Computed values

compound; space group; case; functional; remark; ω_max(Γ) [cm-1]; observed
ordered Cs0.5K0.5HCl2; I422, #97; -; LDA; without LO-TO splitting; 1190; -
Y2ZnCu2Se5; Cm, #8; -; r2SCAN; without LO-TO splitting; 245; -
ordered Mg0.5Zn0.5BeS2; P-42m, #111; (001) plane strained biaxially by +2%; B3PW91; without LO-TO splitting; 542; -
TlAsF6; R-3m, #166; -; PBEsol; without LO-TO splitting; 642; -
ZrNbSiC; P63mc; -; MACE-MPA-0 (machine-learned potential); without LO-TO splitting; 464; -
TeO2; P42/mbc, #135; -; HSE06+D3(BJ); without LO-TO splitting; 835; TeO2 (P41212): highest zone-centre phonon 786 cm⁻¹ (at 85 K, by Raman scattering, on a single crystal)
GaAlB2P4; Amm2; -3% biaxial strain in the (001) plane, other dimensions held; vdW-DF2; without LO-TO splitting; 668; -
AgSr2O4; I4/mmm, #139; -; r2SCAN; without LO-TO splitting; 659; -
Zn3S2Te; I-4m2, #119; -; LDA; without LO-TO splitting; 320; -
In3CuLu; I4mm, #107; -; PBEsol; without LO-TO splitting; 250; -
chalcopyrite TlAgSe2; -; -; PET-OMAD-S (machine-learned potential); without LO-TO splitting; 176; -
AgLiF2; P63/mmc, #194; -; r2SCAN+D4; without LO-TO splitting; 580; -
Sc2GeTe; R-3m, #166; -; PBEsol; without LO-TO splitting; 250; -
Rh2Ru4WTa; C2/m, #12; -; PBEsol; without LO-TO splitting; 266; -
Ga2At3; I41/amd, #141; -; LDA; without LO-TO splitting; 128; -
PdKCsGe2; P-6m2, #187; (10-10) plane strained biaxially by +2%; r2SCAN; without LO-TO splitting; 367; -
GeBi4Te7; P-3m1; -0.8% uniaxial strain along [11-20]; r2SCAN+rVV10; without LO-TO splitting; 153; -
Al2Ga3N4As; R3m, #160; -; r2SCAN; without LO-TO splitting; 814; -
Cr7Ge; Pm-3; -; PET-OMat-S (machine-learned potential); without LO-TO splitting; 310; -
ordered Zn0.25Hg0.75S0.75Se0.25; R3m, #160; -; PBEsol; without LO-TO splitting; 308; -
Ga5N2AsSb2; R3m, #160; -; r2SCAN; without LO-TO splitting; 619; -
SnHfSe2Te2; P-3m1, #164; ε_[0001] = -2.4%, uniaxial; r2SCAN+D3(BJ); without LO-TO splitting; 244; -
AgNCO; Cmcm, #63; +1.6% biaxial (010) strain at constant perpendicular cell length; rVV10; without LO-TO splitting; 2084; -
TlRb2NaBr6; R-3, #148; -; r2SCAN; without LO-TO splitting; 163; -
Ta2CaO6; P4/mmm, #123; -; HSE06; without LO-TO splitting; 934; -
TiS; P-6m2, #187; [1-100], [0001] shear strain component = +0.75%; GFN1-xTB (tight binding); without LO-TO splitting; 288; -
hexagonal Pd2Si; -; -; r2SCAN; without LO-TO splitting; 356; -
CuPtAgAl; F-43m; -; PBEsol; without LO-TO splitting; 236; -
K2RbI3; P-3m1, #164; -; vdW-DF2; without LO-TO splitting; 126; -
Ag2MgCa3; P4/mmm, #123; -; PET-MAD-S 1.6 (machine-learned potential); without LO-TO splitting; 207; -
Tl3Pd2; P-3m1, #164; -; HSE06; without LO-TO splitting; 139; -
L10 CuAu; -; ε_[100] = -2%, uniaxial; PBEsol; without LO-TO splitting; 204; -